Calculated properties

tetragonal HfSb₂ (hafnium diantimonide) (space group No. 140) / HSEsol / V/N 23 Å³/atom; vs lab value: HfSb2 (Pnnm): volume = 24.00 Å³/atom (diffraction)
cubic Hg₃Te₂Cl₂ (space group No. 199) / vdW-DF-cx / V/N 27 Å³/atom; vs lab value: volume = 29.01 Å³/atom (diffraction)
trigonal In₃Ga₃S₃Te₂Se (space group No. 157) / SevenNet-0+D3(BJ) (machine-learned potential) / V/N 26 Å³/atom
La3P2S (space group C2/m) / PBEsol / V/N 26 Å³/atom